IrCo4Al5 (space group P4/mmm, #123) | DFT-PBEsol | enthalpy of formation -0.68 eV atom⁻¹
YLuSi2O7 (space group C2, #5) | MACE-MPA-0 (machine-learned potential) | lowest zone-center optical phonon frequency (negative if imaginary) 101.2 1/cm
TaRuCu2 (space group Pmmn, #59) | DFT-PBEsol | enthalpy of formation -0.07 eV atom⁻¹
Hg3SnSe2Te2 (space group P4/mmm, #123) | PET-OMAD-S (machine-learned potential) (remark: without LO-TO splitting) | highest phonon wavenumber at q = 0 (without LO–TO splitting) 147 1/cm
Sc2TaC2 (space group C2/c, #15), -1% biaxial strain parallel to (001) | r2SCAN+SOC | average DOS within approximately ±0.2 eV of the Fermi level 0.345 states/eV per atom | energy difference ΔE with respect to the unstrained lattice 3.101 meV atom⁻¹ | mean biaxial stress (tension positive) -3.511 GPa
PtCu6 (space group R-3, #148) | DFT-HSE06 (remark: without LO-TO splitting) | highest phonon wavenumber at q = 0 (without LO–TO splitting) 215 1/cm
2H-BaNiO3, +1% biaxial strain parallel to (11-20) | DFT-r2SCAN (remark: doubtful) | me* 1.49 m_0
C7H10O5 (space group P21), at 2 GPa | PET-MAD-S 1.6+D3(BJ) (machine-learned potential) (remark: without LO-TO splitting) | highest phonon wavenumber at q = 0 (without LO–TO splitting) 3299 1/cm
La3ScAl5Ga6 (space group F222, #22) | SG4 | average DOS within approximately ±0.4 eV of the Fermi level 0.473 states/eV per atom
Lu2Mo2C3 (space group C2/m, #12), +0.75% biaxial strain parallel to (001) | DFT-r2SCAN | reflectivity at 589 nm 44.83 % | 589 nm refractive index 3.279 | extinction coefficient at 589 nm 2.338 | 193 nm refractive index 2.118 | extinction coefficient at 193 nm 2.037
La2AlSi (space group Amm2, #38), -1.5% biaxial strain parallel to (010) | DFT-r2SCAN | distance from aluminum to the furthest atom in its first coordination sphere 2.605 Å | out-of-plane strain normal to (010) 1.192 %
FeCo2Ge (space group P4/mmm, #123), -0.8% biaxial strain parallel to (001) | TM | total magnetic moment per atom 1.35 μB per atom [experiment: unstrained FeCo2Ge (Fm-3m): saturation moment per atom 1.525 μB (polycrystal, magnetometry)]